According to DFT (LDA), trigonal Ga4 S1 Se1 Te2 (P3m1, trigonal) (+2.4% biaxial strain in the (0001) plane) has a volume of 26.3 Å³ per atom.
According to DFT (PBEsol), orthorhombic Co1 Mn1 Y1 (Imma, orthorhombic) has a volume of 15.2 Å³ per atom.
According to SevenNet-0 (machine-learned potential), hexagonal Ag1 Al1 (P-6m2, hexagonal) (-1% biaxial strain in the (0001) plane) has a volume of 16.8 Å³ per atom. In the lab, unstrained Ag1 Al1 (R-3m) shows a volume of 17.18 Å³/atom (diffraction).
At the DFT (r2SCAN) level, CsCl-type rubidium bromide (Pm-3m, cubic) (+1.5% uniaxial strain along [110]) shows a volume of 35.4 Å³ per atom. Measurements on unstrained RbBr (Fm-3m) find a volume of 40.65 Å³/atom (diffraction).
At the DFT (r2SCAN) level, monoclinic Co1 Pd1 (C2/m, monoclinic) shows a volume of 13.1 Å³ per atom.
According to PET-OMAD-S+D3(BJ) (machine-learned potential), orthorhombic F3 K1 Li2 (Immm, orthorhombic) (at 4.5 GPa) has a volume of 10.7 Å³ per atom.
According to DFT (PBE), orthorhombic Mo1 Si6 W2 (C222, orthorhombic) (+1% biaxial strain in the (001) plane) has a volume of 13.8 Å³ per atom.
At the PET-MAD-S 1.6 (machine-learned potential) level, orthorhombic O16 Si3 Sn9 (C222, orthorhombic) (+1.5% biaxial strain in the (001) plane) shows a volume of 14.7 Å³ per atom.